Within PET-OMat-S+D3(BJ) (machine-learned potential), BaNb2P2O11 (R-3m) is found to have a volume of 15.0 Å³/atom.

Ga4SbAs2P (P-42m) was studied in LDA, where its volume equals 22.9 Å³/atom.

ZrWGe<sub>2</sub> (Immm, No. 71) was studied in PBE, where its volume equals 17.6 Å³/atom.

ScPb<sub>2</sub>SbO<sub>6</sub> (Imm2, No. 44) (-2.4% (100) biaxial strain) was studied in PBE, where its volume equals 13.5 Å³/atom.

K<sub>3</sub>AgO<sub>2</sub> (Pn-3m, No. 224) (under 4 GPa) was studied in PBEsol, where its volume equals 17.8 Å³/atom. Measurements on K3AgO2 (P212121) at ambient pressure find a volume of 21.24 Å³/atom (diffraction).

Within PBE, GeSi<sub>3</sub>O<sub>8</sub> (Cmmm, No. 65) (-1.5% (010) biaxial strain) is found to have a volume of 8.2 Å³/atom.

Hf<sub>2</sub>SnGeO<sub>8</sub> (Immm, No. 71) was studied in MACE-MPA-0 (machine-learned potential), where its volume equals 11.9 Å³/atom.

Within PET-MAD-S 1.6 (machine-learned potential), Cu3FeSi4 (R3) (at 5 GPa) is found to have a volume of 11.7 Å³/atom.

CoCu<sub>2</sub>Ti (P4mm, No. 99) was studied in PBEsol, where its volume equals 12.1 Å³/atom.

Within SevenNet-0 (machine-learned potential), pyrite-type titania (Pa-3, No. 205) is found to have a volume of 9.7 Å³/atom. As measured, TiO2 (P42/mnm) has a volume of 10.41 Å³/atom (diffraction).

CdIn<sub>4</sub>As<sub>4</sub>S (R3m, No. 160) (+1% (10-10) biaxial strain) was studied in SevenNet-0 (machine-learned potential), where its volume equals 29.3 Å³/atom.

silicon carbide (P3m1, No. 156) was studied in PBEsol, where its volume equals 10.3 Å³/atom. In experiments on SiC (24-layer polytype, R3m), the volume is 10.37 Å³/atom (diffraction).

In<sub>7</sub>GaP<sub>6</sub>As<sub>2</sub> (Pm, No. 6) was studied in PBE, where its volume equals 26.7 Å³/atom.

CGeSi14 (P-42m) was studied in GFN1-xTB (tight binding), where its volume equals 20.5 Å³/atom.

ReMn3Ru2Si3 (Amm2) was studied in PBE, where its volume equals 13.5 Å³/atom.

Within optB88-vdW, AlB<sub>7</sub>N<sub>6</sub>P<sub>2</sub> (Pm, No. 6) is found to have a volume of 12.1 Å³/atom.

Within rVV10, TaMoSTe3 (P3m1) is found to have a volume of 25.3 Å³/atom.

HgSiN<sub>2</sub> (P3m1, No. 156) (under 10 GPa) was studied in PBE, where its volume equals 11.9 Å³/atom.

Ba2Pd7Hg3O14 (C2/m) (+2.4% uniaxial strain along [001]) was studied in PET-OMAD-S (machine-learned potential), where its volume equals 13.8 Å³/atom. When unstrained Ba2Pd7Hg3O14 (C2/m) is measured, the volume is 13.79 Å³/atom (diffraction).

RhAl<sub>5</sub> (Amm2, No. 38) (-1.5% uniaxial strain parallel to [010]) was studied in MACE-MPA-0 (machine-learned potential), where its volume equals 14.9 Å³/atom.

NaCdP (P6<sub>3</sub>mc, No. 186) was studied in PET-MAD-S 1.6 (machine-learned potential), where its volume equals 25.3 Å³/atom.

Within PET-OMat-S+D3(BJ) (machine-learned potential), FeTeS (Pmn2<sub>1</sub>, No. 31) is found to have a volume of 16.8 Å³/atom.

AuBe5-type ZrNi<sub>5</sub> (-1.6% (111) biaxial strain) was studied in PET-OMat-S (machine-learned potential), where its volume equals 12.2 Å³/atom.

GaB<sub>3</sub>N<sub>2</sub>As<sub>2</sub> (Amm2, No. 38) was studied in PET-OMAD-S (machine-learned potential), where its volume equals 11.3 Å³/atom.

Within MEAM (force field), Mn<sub>3</sub>Fe<sub>3</sub>Ni<sub>4</sub> (P4/mmm, No. 123) (+1.2% uniaxial strain parallel to [110]) is found to have a volume of 11.7 Å³/atom.

Sn<sub>4</sub>S<sub>2</sub>TeSe (Pm, No. 6) was studied in rVV10, where its volume equals 29.1 Å³/atom.

ZnSiN2 (P3m1) (+1.2% biaxial strain in the (0001) plane) was studied in AM05, where its volume equals 10.7 Å³/atom.

Within MACE-MPA-0 (machine-learned potential), InGa<sub>3</sub>O<sub>6</sub> (R-3, No. 148) (12% unlike-species pairs, R-3 ordering) is found to have a volume of 10.8 Å³/atom.

ScAl<sub>3</sub>O<sub>6</sub> (R3, No. 146) was studied in PBEsol, where its volume equals 9.2 Å³/atom.

Within PBEsol, ferroelectric orthorhombic hafnia (+1.6% (010) biaxial strain) is found to have a volume of 11.1 Å³/atom. In experiments on unstrained HfO2 (P21/c), the volume is 11.53 Å³/atom (diffraction).

Within MACE-MPA-0 (machine-learned potential), MoRe (Pm-3m, No. 221) (under 16 GPa) is found to have a volume of 14.7 Å³/atom.

Mg<sub>4</sub>Se<sub>3</sub>S (Pm-3m, No. 221) was studied in PBEsol, where its volume equals 19.5 Å³/atom.